First-principles data

According to hybrid DFT (HSE06), Ge substituting for P in a sheet of CaPS3 (1 in 6) (remark: doubtful: the cell's symmetry or starting geometry may have kept it from a lower structure) has a calculated maximum gap around the Fermi energy of 2.277 eV, a calculated gap between the highest occupied and lowest unoccupied levels of 1.248 eV and a largest atomic spin magnetic moment of 0.119 μB.
At the hybrid DFT (HSE06) level, Sb<sub>Ni</sub> in orthorhombic H<sub>2</sub>NiC<sub>2</sub>N<sub>4</sub> (Pnnm) (sublattice concentration 1/4) (remark: doubtful) shows a calculated maximum gap around the Fermi energy of 0.642 eV.
At the hybrid DFT (HSE06) level, triclinic Al<sub>8</sub>AsCs<sub>8</sub>Te<sub>15</sub> (P1) shows a calculated maximum gap around the Fermi energy of 1.573 eV, a calculated gap between the highest occupied and lowest unoccupied levels of 1.431 eV and a largest atomic spin magnetic moment of 0.416 μB.
According to DD-r²SCANH, Re substituting for Cu in CuBS2 (I-42d) (1 in 8) (remark: doubtful: a missing or small moment may come from starting with too little spin, or none) has a calculated maximum gap around the Fermi energy of 0.772 eV, a calculated gap between the highest occupied and lowest unoccupied levels of 0.000 eV, a net spin magnetisation per cell of 0.000 μB and a largest atomic spin magnetic moment of 0.000 μB. As measured, CuBS2 (I-42d) has an optical gap of 3.61 eV (at an unstated temperature, by diffuse reflectance, on a powder).
According to vdW-DF3-opt1, Sc<sub>Be</sub> (site 2 of 2) in monoclinic BeP<sub>2</sub> (beryllium phosphide) (C2/c) (sublattice concentration 1/8) has a calculated maximum gap around the Fermi energy of 0.481 eV and a calculated gap between the highest occupied and lowest unoccupied levels of 0.000 eV.
According to DD-PBE0, O substituting for S in AgCd2TlS4 (I-42m) (1 in 16) (remark: doubtful) has a calculated maximum gap around the Fermi energy of 0.885 eV.
At the hybrid DFT (HSE06) level, Sc<sub>Mg</sub> in monoclinic MgMoF<sub>5</sub> (magnesium molybdenum fluoride) (C2/c) (sublattice concentration 1/4) (remark: not the ground state) shows a calculated maximum gap around the Fermi energy of 2.137 eV, a net spin magnetisation per cell of 11 μB and a largest atomic spin magnetic moment of 1.866 μB.
According to r²SCAN+rVV10, Hf<sub>Bi</sub> in rhombohedral BiSb<sub>2</sub>ScTe<sub>6</sub> (R3m) (sublattice concentration 1/4) has a calculated maximum gap around the Fermi energy of 0.484 eV and a calculated gap between the highest occupied and lowest unoccupied levels of 0.000 eV.
According to HISS, neutral In<sub>Tl</sub> in monoclinic RbTlIn<sub>2</sub>I<sub>4</sub> (rubidium thallium indium iodide) (P2/m) (cell size N<sub>atoms</sub> = 32) has a calculated maximum gap around the Fermi energy of 2.609 eV and a calculated gap between the highest occupied and lowest unoccupied levels of 2.609 eV.
According to DD-RSH-CAM, Be<sub>Mg</sub> in wurtzite MgTe (4.17% Be doping) (remark: doubtful: differences from other cells or methods may come from unequal k-meshes, smearings or other settings) has a calculated maximum gap around the Fermi energy of 3.684 eV and a calculated gap between the highest occupied and lowest unoccupied levels of 3.684 eV. In the lab, undoped MgTe (β, wurtzite, P63mc) shows a band gap of 3.49 eV (direct).
At the evGW@r²SCAN level, La3AgSnS7 (P63) shows a calculated maximum gap around the Fermi energy of 4.283 eV and a calculated gap between the highest occupied and lowest unoccupied levels of 4.283 eV.
According to CAM-B3LYP, W substituting for V (7-fold site) in NiV2O6 (Amm2) (1 in 8) (remark: doubtful) has a calculated maximum gap around the Fermi energy of 4.593 eV, a calculated gap between the highest occupied and lowest unoccupied levels of 4.593 eV, a net spin magnetisation per cell of 7 μB and a largest atomic spin magnetic moment of 1.718 μB.
According to hybrid DFT (HSE06), a neutral O vacancy (site 1 of 4) in MgZrTa2O8 (P2) (24-atom cell) has a calculated maximum gap around the Fermi energy of 2.987 eV and a calculated gap between the highest occupied and lowest unoccupied levels of 2.087 eV.
At the DFT (LDA) level, MoO<sub>3</sub>-II (P2<sub>1</sub>/m) shows a calculated maximum gap around the Fermi energy of 1.962 eV and a calculated gap between the highest occupied and lowest unoccupied levels of 1.962 eV. In the lab, MoO3 (Pnma) shows a band gap of 2.9 eV (direct).
According to HISS, a neutral O interstitial in MgZn7O8 (C2/m) (48-atom cell) has a calculated maximum gap around the Fermi energy of 4.277 eV and a calculated gap between the highest occupied and lowest unoccupied levels of 4.277 eV.
According to N12-SX, monoclinic YScGa<sub>2</sub>N<sub>4</sub> (yttrium scandium gallium nitride) (P2/m) has a calculated maximum gap around the Fermi energy of 2.549 eV and a calculated gap between the highest occupied and lowest unoccupied levels of 2.549 eV.
According to hybrid DFT (HSE06), Ba<sub>Rb</sub> in monoclinic RbBeCl<sub>3</sub> (rubidium beryllium chloride) (C2/m) (sublattice concentration 1/6) has a calculated maximum gap around the Fermi energy of 6.215 eV, a calculated gap between the highest occupied and lowest unoccupied levels of 0.078 eV, a net spin magnetisation per cell of 1 μB and a largest atomic spin magnetic moment of 0.297 μB.
At the DFT (r2SCAN) level, trigonal Al<sub>4</sub>As<sub>3</sub>Ga<sub>2</sub>Sb<sub>3</sub> (P3m1) shows a calculated maximum gap around the Fermi energy of 0.227 eV and a calculated gap between the highest occupied and lowest unoccupied levels of 0.227 eV.
According to TM, Mg<sub>Zn</sub> in tetragonal O<sub>4</sub>SiZn<sub>2</sub> (I-42d) (sublattice concentration 1/8) has a calculated maximum gap around the Fermi energy of 2.829 eV and a calculated gap between the highest occupied and lowest unoccupied levels of 2.829 eV. In the lab, undoped O4SiZn2 (willemite, R-3) shows a band gap of 5.4 eV.
According to DFT (LDA), Cl<sub>Te</sub> in trigonal I<sub>2</sub>Sr<sub>2</sub>Te (P-3m1) (sublattice concentration 1/7) has a calculated maximum gap around the Fermi energy of 3.008 eV and a calculated gap between the highest occupied and lowest unoccupied levels of 0.000 eV.
According to optB88-vdW, a neutral Se-on-Pt antisite (next to 3 S and 3 Se) in TiPt2S3Se3 (Cm) (27-atom cell) has a calculated maximum gap around the Fermi energy of 0.547 eV and a calculated gap between the highest occupied and lowest unoccupied levels of 0.547 eV.
At the hybrid DFT (HSE06) level, Ca<sub>Mg</sub> (site 1 of 3) in orthorhombic Mg<sub>5</sub>Zn<sub>2</sub>O<sub>7</sub> (magnesium zinc oxide) (Immm) (20% Ca doping) shows a calculated maximum gap around the Fermi energy of 4.589 eV and a calculated gap between the highest occupied and lowest unoccupied levels of 4.589 eV.
According to hybrid DFT (HSE06), Nb<sub>V</sub> in cubic RbVN<sub>2</sub> (rubidium vanadium nitride) (Fd-3m) (6.25% Nb doping) has a calculated maximum gap around the Fermi energy of 1.350 eV and a calculated gap between the highest occupied and lowest unoccupied levels of 1.350 eV.
According to DFT (PBEsol), a neutral arsenic antisite on the indium site (As_{In}) in InGaAl4As6 (P3m1) (48-atom cell) has a calculated maximum gap around the Fermi energy of 0.233 eV and a calculated gap between the highest occupied and lowest unoccupied levels of 0.233 eV.